Q: What does r²SCAN give for the (110) surface of CaAuZn3 [Cmcm] (20.5 Å film)?
A: The workfunction is 3.75 eV.

Task: estimate the r2SCAN+rVV10 result for Cu2MoTe4 [P-42m, No. 111].
Answer: average volume per atom 28.2 Å3/atom

Q: What does rVV10 give for Hf2TaSe6 [R-3, No. 148]?
A: The elastic constant C33 is 48.28 GPa, the elastic constant C44 is 12.93 GPa and the Poisson's ratio from the Hill-averaged bulk and shear moduli is 0.234.

Q: What does HSE06 give for P_N in Mo3Zn2N [P4132, No. 213] (1-in-4 replacement)?
A: The theoretical gap between the highest occupied and lowest unoccupied levels is 0.000 eV.

Task: estimate the EAM (force field) result for Ti4Cu5Ag7 [P-43m, No. 215].
Answer: average volume per atom 16.2 Å3/atom

Q: What does PBEsol give for the (110) surface of FePdAl2 [P4/mmm] (6.2 Å film)?
A: The D(E) averaged from about 0.2 eV below to about 0.2 eV above EF is 0.952 states/eV per atom, the spin polarisation near the Fermi level is -50.52 % and the maximum local spin moment is 1.652 μ_B.

Task: estimate the optB88-vdW result for neutral Si_Ge in Zn2GeSiN4 [Pm, No. 6] (32-atom supercell, referenced to the pure elements) (remark: doubtful: it includes the strain energy of another functional's geometry).
Answer: formation energy E_f -2.34 eV

Task: estimate the PBEsol+DMFT result for NiCu3Al (11-20) [R3m, No. 160] (film thickness 5.2 Å).
Answer: maximum long-time d-shell magnetic moment in the paramagnetic phase 0.515 μ_B, maximum short-time (τ = 0) d-shell moment 1.011 μ_B and mass enhancement m*/m 1.883

Q: What does r²SCAN give for Sb_Te in Mg2CdHgTe4 [I-4, No. 82] (1-in-16 replacement)?
A: The cell parameter a is 6.485 angstrom, the c-axis lattice parameter is 13.17 angstrom, the average distance from the dopant site to its 4 nearest neighbors is 2.805 angstrom and the volume change per atom is 0.035 %.

Q: What does PBEsol give for Cu3NiTeSe3 [R3m, No. 160]?
A: The vL (polycrystal) is 2.783 km s⁻¹, the transverse acoustic velocity vT in polycrystalline form is 1.488 km s⁻¹ and the elastic-constant Debye temperature TD is 183.0 K.

Q: What does PBEsol give for neutral Va_Ag in AgF (silver fluoride) [P63/mmc, No. 194] (36-atom simulation cell)?
A: The D(E) averaged from about 0.4 eV below to about 0.4 eV above EF is 0.640 states/eV per atom.

Q: What does PBEsol give for Mg2YAu2 [I4/mmm, No. 139]?
A: The formation enthalpy is -0.62 eV atom⁻¹.

Task: estimate the r²SCAN result for Ag_Al in MgAl2O4 (magnesium aluminate) [I41/amd, No. 141] (1-in-8 replacement).
Answer: net spin magnetization integrated over the cell 1.999 μ_B and maximum local spin moment 0.735 μ_B

Q: What does r²SCAN give for LaYSc2Zn2In2 [P-4m2, No. 115]?
A: The formation enthalpy is -0.40 eV atom⁻¹.

Task: estimate the HSE06 result for Ge_S (site 4 of 5) in ZnS (zinc sulfide) [Cm, No. 8] (1-in-20 replacement) (remark: doubtful).
Answer: theoretical largest energy gap near the Fermi level 1.160 eV, net spin magnetization integrated over the cell 0.500 μ_B and maximum local spin moment 0.154 μ_B
Experiment gives undoped ZnS (phase not stated) a band gap of 3.6 eV (300 K).

Task: estimate the HSEsol result for Sc4Ni5Zn [P4/mmm, No. 123].
Answer: D(E) averaged from about 0.2 eV below to about 0.2 eV above EF 0.429 states/eV per atom

Task: estimate the BEEF-vdW result for MnAu3 (100) [I4/mmm, No. 139] (film thickness 6.0 Å) (remark: doubtful).
Answer: spin polarisation near the Fermi level -25.04 %

Q: What does PBEsol give for Sc2VFeO6 [P21/c, No. 14] (remark: doubtful)?
A: The average volume per atom is 9.9 Å3/atom.

Q: What does r²SCAN give for Cd_Ga in chalcopyrite copper gallium sulfide (1-in-8 replacement)?
A: The cell parameter a is 5.324 angstrom, the c-axis lattice parameter is 10.67 angstrom, the average distance from the dopant site to its 4 nearest neighbors is 2.489 angstrom and the volume change per atom is 1.728 %.

Q: What does HSE06 give for CsBaIrH6 [F-43m, No. 216]?
A: The theoretical largest energy gap near the Fermi level is 4.160 eV and the theoretical gap between the highest occupied and lowest unoccupied levels is 4.160 eV.

Task: estimate the HSE06 result for Se_Al in AgAlO2 (silver aluminate) [Pna21, No. 33] (1-in-8 replacement).
Answer: theoretical largest energy gap near the Fermi level 2.029 eV and theoretical gap between the highest occupied and lowest unoccupied levels 0.000 eV
When undoped AgAlO2 (Pna21) is measured, the band gap is 2.83 eV.

Q: What does r²SCAN give for Y5HfN6 [C2/m]?
A: The D(E) averaged from about 0.4 eV below to about 0.4 eV above EF is 0.125 states/eV per atom.

Task: estimate the HSE06 result for a neutral Sn vacancy (site 4 of 6) in Sn3Ge3Si [Cm] (42-atom cell) (remark: doubtful).
Answer: D(E) averaged from about 0.4 eV below to about 0.4 eV above EF 0.126 states/eV per atom

Q: What does HSE06 give for In3GaPSb3 [Cm, No. 8] (remark: doubtful: it includes the strain energy of another functional's geometry)?
A: The formation enthalpy is -0.24 eV atom⁻¹.

Q: What does PBEsol+DMFT give for neutral Va_Ru in Ca2MgRuO6 [C2/m, No. 12] (40-atom simulation cell)?
A: The maximum long-time d-shell magnetic moment in the paramagnetic phase is 1.404 μ_B and the maximum short-time (τ = 0) d-shell moment is 2.044 μ_B.

Q: What does PET-OMat-S (machine-learned potential) give for Re_Si in SiO2 (silica) [P6322, No. 182] (1-in-12 replacement) (remark: doubtful: the cell's symmetry or starting geometry may have kept it from a lower structure)?
A: The ΔE_sub is 7.40 eV.

Q: What does DSH give for Hg_Al (site 1 of 2) in In3AlN4 [Pm, No. 6] (1-in-4 replacement)?
A: The net spin magnetization integrated over the cell is 1 μ_B and the maximum local spin moment is 0.466 μ_B.

Q: What does LDA give for Ti substituting for Al (site 4 of 5) in In3Al5P8 [R3m] (1 in 20)?
A: The net spin magnetization integrated over the cell is 1 μ_B and the maximum local spin moment is 0.782 μ_B.

Q: What does PBEsol give for CoSnF6 (10-10) [R-3, No. 148] (film thickness 4.5 Å)?
A: The average nearest-neighbor distance is 1.936 angstrom, the extent of the slab's atomic coordinates along the surface normal is 4.902 angstrom and the minimum distance between any two atoms is 1.746 angstrom.

Q: What does PET-MAD-S 1.6 (machine-learned potential) give for AgInSeTe (010) [Cc, No. 9] (film thickness 8.8 Å)?
A: The γ_surf is 0.31 J m⁻².

Q: What does r²SCAN give for a neutral Ge vacancy (4-fold site) in Ba2Pt4NiGe3 [P-4m2] (30-atom cell, from the pure elements)?
A: The formation energy E_f is 1.51 eV.

Q: What does PBEsol give for a (100)-oriented film of Fe3Ir (film thickness ca. 8 Å, {0001} surface in the underlying hexagonal setting) (remark: doubtful)?
A: The workfunction is 5.22 eV.